Simulation summary

Mo2Se3Te [P-3m1], neutral Mo vacancy (next to 6 Se), 36-atom cell | PBE+D3(BJ) | average nearest-neighbor outward relaxation at the defect site: -0.007 Å | largest host-atom relaxation distance: 0.047 Å
GaAl3O6 [R3], neutral antisite Ga on the Al sublattice (Ga(Al)) (site 2 of 3), 40-atom simulation cell, with respect to the elemental phases | DFT-LDA (remark: doubtful: it includes the strain energy of another functional's geometry) | formation energy: 3.17 eV
Pd2LaSb2 [P4/nmm], Ge dopant on a Sb site (Ge(Sb)) (5-fold site), 12.5% Ge doping | r2SCAN meta-GGA | unit-cell parameter a: 4.659 Å | lattice parameter c: 10.41 Å | ⟨dNN⟩ (dopant site, 5-fold coordination): 2.492 Å | ΔV_atom/V_atom: -1.673 %
Al3NP2 [C222], Si substituting for N, 1 in 4 | r2SCAN meta-GGA (remark: doubtful: it includes the strain energy of another functional's geometry) | substitutional energy: 3.50 eV
Sb4Se3Te3 [Pm] | PBE+D3(BJ) | CBM effective mass: 0.24 m₀
rock-salt TaC [Fm-3m] | GGA-PBE (remark: doubtful: it includes the strain energy of another functional's geometry) | enthalpy of formation: -0.64 eV per atom; vs experiment: formation enthalpy -144.1 kJ/mol (298 K)
WSiC2(11-20) surface [P63mc], t_film = 6.2 Å | SevenNet-l3i5 (machine-learned potential) | E_surf: 2.51 J m⁻²
Zn4CdSe5(11-20) surface [R3m], t_film = 4.1 Å | GGA-PBE | calculated direct band gap: 2.221 eV; vs experiment: Cd0.2Zn0.8Se (alloy, zincblende, F-43m): band gap 2.37 eV (film, 300 K, spectroscopic ellipsometry)